{"compound": "orthorhombic LuTiNO2", "space_group": "No. 74", "method": "MACE-MPA-0 (machine-learned potential)", "lowest q = 0 optical phonon frequency ν_opt (minus sign if imaginary) [cm-1]": -251.8}
{"compound": "C14H8N2", "space_group": "P21", "method": "r2SCAN+D3(BJ)", "remark": "doubtful: two programs disagree under rVV10", "hole effective mass (harmonic mean over directions) [mₑ]": 2.945}
{"compound": "α-MoB2", "space_group": "No. 191", "system": "+3% biaxial strain in the (11-20) plane", "method": "HSE06", "atomic volume [A^3/atom]": 9.0, "measured": "unstrained MoB2 (P6/mmm): volume 8.27 Å³/atom (diffraction)"}
{"compound": "monoclinic CoInCu4", "space_group": "No. 6", "method": "PBEsol", "average nearest-neighbor distance at the 12-coordinate Cu site [Å]": 2.622}
{"compound": "tetragonal Mn4Co2PbSi", "space_group": "No. 115", "method": "PET-OMat-S (machine-learned potential)", "remark": "doubtful: it relaxed to a cell whose proportions differ from the given one's by over 8%", "atomic volume [A^3/atom]": 12.7}
{"compound": "Sc5GaTe4", "space_group": "I4/m", "system": "at 2 GPa", "method": "r2SCAN", "unit-cell edge length a [Å]": 9.161, "length of lattice vector c [Å]": 5.760, "theoretical density [g/cm^3]": 5.530, "mean NN distance [Å]": 2.774, "shortest Ga–neighbor distance in the first coordination shell [Å]": 2.657, "longest Ga bond length in the first coordination shell [Å]": 2.880}
{"compound": "Ga2SbBi", "space_group": "P-4m2", "method": "LC-ωPBE", "theoretical band gap [eV]": 4.22}
{"compound": "orthorhombic C4H6N2S2Sn", "space_group": "No. 59", "system": "at 3 GPa", "method": "revM11", "theoretical band gap [eV]": 10.22}
{"compound": "rhombohedral Ag3HgSe2", "space_group": "No. 155", "method": "HSE06", "remark": "doubtful: it includes the strain energy of another functional's geometry", "E_f [eV/atom]": -0.05}
{"compound": "orthorhombic CoPt5", "space_group": "No. 65", "method": "PBEsol", "E_f [eV/atom]": -0.05}
{"compound": "tetragonal Ba4Zr3Se10", "space_group": "No. 139", "method": "r2SCAN+D3(BJ)", "atomic volume [A^3/atom]": 29.6}
{"compound": "rhombohedral Sc6WO12", "space_group": "No. 148", "system": "-2% uniaxial strain along [1-100]", "method": "MACE-MPA-0 (machine-learned potential)", "atomic volume [A^3/atom]": 11.7, "measured": "unstrained Sc6WO12 (R-3): volume 11.66 Å³/atom (diffraction)"}
{"compound": "Co2Ga2Se5", "space_group": "P-3m1", "system": "at 3 GPa", "method": "rVV10", "total magnetic moment per atom [μB/atom]": 0.22}
{"compound": "orthorhombic FePtPd3Ir3", "space_group": "No. 25", "system": "spins parallel", "method": "TM", "atomic volume [A^3/atom]": 14.1}
{"compound": "Ga3BP4", "space_group": "I-42m", "system": "I-42m order", "method": "GFN1-xTB (tight binding)", "polycrystalline shear modulus in the Voigt-Reuss-Hill approximation [GPa]": 46.12, "Young's modulus E in the Hill approximation [GPa]": 116.3, "highest zone-center phonon frequency of the computed cell [cm-1]": 511.3, "energy relative to the P-4m2 ordering [meV/atom]": -34.83, "Poisson's ratio (Hill)": 0.261, "empirically estimated Vickers hardness [GPa]": 6.965}
{"compound": "orthorhombic Sm2Au2In", "space_group": "No. 65", "method": "MACE-MPA-0 (machine-learned potential)", "E_f [eV/atom]": -0.75}
{"compound": "HfZrS2", "space_group": "Pmma", "method": "r2SCAN", "E_f [eV/atom]": -1.66}
{"compound": "tetragonal ordered Hf0.5Zr0.5SiAs", "space_group": "No. 99", "system": "on the lattice of HfZrGe2As2", "method": "LDA", "D(E) averaged from about 0.2 eV below to about 0.2 eV above E_F [states/eV per atom]": 0.377}
{"compound": "C28H22O2S4", "space_group": "P21/c", "system": "at 1.5 GPa", "method": "HSE06+D3(BJ)", "remark": "doubtful: the cell isn't fully relaxed; without LO-TO splitting", "maximum zone-center phonon frequency (no LO-TO splitting) [cm-1]": 3280}
{"compound": "LaSeCl", "space_group": "Pnma", "method": "PBEsol", "theoretical min. direct gap [eV]": 1.137}
{"compound": "rhombohedral Mo3Ru4Zn", "space_group": "No. 166", "method": "HSE06", "E_f [eV/atom]": 0.10}
{"compound": "hexagonal ScCo2C", "space_group": "No. 180", "system": "at 2.5 GPa", "method": "PBEsol", "D(E) averaged from about 0.4 eV below to about 0.4 eV above E_F [states/eV per atom]": 0.857}
{"compound": "monoclinic Li3BiO4", "space_group": "No. 13", "method": "SOGGA11", "theoretical band gap [eV]": 2.44}
{"compound": "trigonal NaBaLaBr6", "space_group": "No. 143", "system": "-1% biaxial strain in the (0001) plane", "method": "HSE06", "theoretical band gap [eV]": 5.23}
{"compound": "rhombohedral perovskite LaGaO3", "method": "r2SCAN", "electron effective mass [mₑ]": 0.49}
{"compound": "orthorhombic InB3N3P", "space_group": "No. 38", "system": "at 6 GPa", "method": "GFN1-xTB (tight binding)", "D(E) averaged from about 0.2 eV below to about 0.2 eV above E_F [states/eV per atom]": 0.268}
{"compound": "hexagonal AgZr3C2", "space_group": "No. 194", "system": "on the lattice of CdZr3C2", "method": "r2SCAN", "mean NN distance [Å]": 2.444, "average nearest-neighbor distance at the 12-coordinate Ag site [Å]": 3.266}
{"compound": "tetragonal SnTe3", "space_group": "No. 129", "system": "on the lattice of PbTe3", "method": "SG4", "remark": "doubtful", "D(E) averaged from about 0.2 eV below to about 0.2 eV above E_F [states/eV per atom]": 0.487}
{"compound": "orthorhombic TaRh", "space_group": "No. 51", "method": "PBEsol", "D(E) averaged from about 0.4 eV below to about 0.4 eV above E_F [states/eV per atom]": 0.807, "polycrystalline shear modulus in the Voigt-Reuss-Hill approximation [GPa]": 84.10, "Young's modulus E in the Hill approximation [GPa]": 227.8, "highest zone-center phonon frequency of the computed cell [cm-1]": 211.7, "Poisson's ratio (Hill)": 0.354, "polycrystalline P-wave velocity [km s⁻¹]": 4.932}
{"compound": "monoclinic MnPtO4", "space_group": "No. 12", "method": "HSE06+D3(BJ)", "maximum local spin moment [Bohr magnetons]": 3.122}
{"compound": "monoclinic In3PAsSb", "space_group": "No. 6", "method": "SOGGA", "reflectivity at 589 nm [%]": 40.59, "index of refraction n for 589 nm light": 3.847, "index of refraction n for 193 nm light": 0.855, "optical extinction coefficient at a wavelength of 193 nm": 2.185}
{"compound": "C18H10S4", "space_group": "P-1", "system": "at 6 GPa", "method": "r2SCAN+D3(BJ)", "electron effective mass [mₑ]": 0.59}